First-principles data

Compound & System & experiment & Theory & Calculated band gap Eg [eV] \\
\hline
CdTe (cadmium(II) telluride) & uniaxial strain ε = -1% along [111] & unstrained CdTe (F-43m): band gap 1.44 eV & revPBE+D3(BJ) & 0.8 \\